DFT (r2SCAN) gives D022 VAl3 [I4/mmm] (+1.5% uniaxial strain along [110]) a ⟨vF⟩ of 2.224 10⁵ m/s, a strain energy Es of 3.038 meV atom⁻¹ and an axial stress under uniaxial loading (tensile positive) of 4.393 GPa.

DFT (PBEsol) predicts that SrCa3Zn2N4 [Amm2] has a heat of formation of -0.75 eV atom⁻¹.

SCAN predicts that Cd2STe [P-4m2] has a V/N of 29.7 Å³/atom.

DFT (LDA) predicts that TaCo2Al [P4/mmm] has a V/N of 12.1 Å³/atom.

DFT (LDA) gives SnB3 [R-3m] a calculated VBM–CBM gap of 0.00 eV.

HSE06@PBE gives InAlP2 [P3m1] (+1.6% biaxial strain in the (0001) plane, other dimensions held) a calculated Eg (direct) of 2.267 eV. When Al0.5In0.5P (alloy, F-43m) is measured, the smallest direct gap is 2.69 eV (film, 5 K).

PET-MAD-S 1.6+D3(BJ) (machine-learned potential) gives B3 ZnO a V/N of 11.7 Å³/atom. Experiment gives ZnO (P63mc) a volume of 11.90 Å³/atom (293 K, diffraction).

DFT (PBE) predicts that B2 MgLa [Pm-3m] (-1% uniaxial strain along [001]) has a V/N of 31.1 Å³/atom. As measured, unstrained MgLa (Pm-3m) has a volume of 31.17 Å³/atom (diffraction).